DFT results

Within DFT-HSE06, BaCaAl<sub>4</sub>O<sub>8</sub> (space group Pm) ((100)-plane biaxial strain: -2.25%) is found to have a calculated band gap of 6.2 eV. Within DFT-PBEsol, Ta<sub>2</sub>C (space group I4/mcm) (fixed Ta<sub>2</sub>B cell) is found to have a calculated band gap of 0.0 eV. When unstrained Ta2C (hexagonal L'3 type, P63/mmc) is measured, the band gap is 0 eV (a metal, no gap). Cu3Au-type Ni<sub>3</sub>Sn ((001)-plane biaxial strain: +0.5%) was studied in DFT-r2SCAN, where its calculated band gap equals 0.0 eV. Experimentally, unstrained Ni3Sn (P63/mmc) has a band gap of 0 eV (a metal, no gap). Tl<sub>2</sub>RhF<sub>6</sub> (space group Fm-3m) (-2% uniaxial strain parallel to [110]) was studied in DFT-PBEsol (remark: doubtful: the cells may differ in a second way, such as a distortion that only some of them made, so their differences needn't come from the stated change), where its calculated band gap equals 0.0 eV. monoclinic In<sub>2</sub>Ge<sub>2</sub>O<sub>7</sub> (shear strain of +3% between the [001] and [010] directions) was studied in DFT-HSE06, where its calculated band gap equals 3.9 eV. As measured, unstrained In2Ge2O7 (C2/m) has a band gap of 4.43 eV. CuInTe<sub>2</sub> (space group I-42d) was studied in PBEsol0, where its calculated band gap equals 1.4 eV. Experiment gives CuInTe2 (I-42d) a band gap of 0.95 eV. Within DFT-HSE06, Nb<sub>2</sub>Mo<sub>5</sub>W<sub>5</sub> (space group P2/c) ((001)-plane biaxial strain: +0.5%) is found to have a calculated band gap of 0.0 eV. Within PBEsol+SOC, TiMn (space group P4/nmm) is found to have a calculated band gap of 0.0 eV.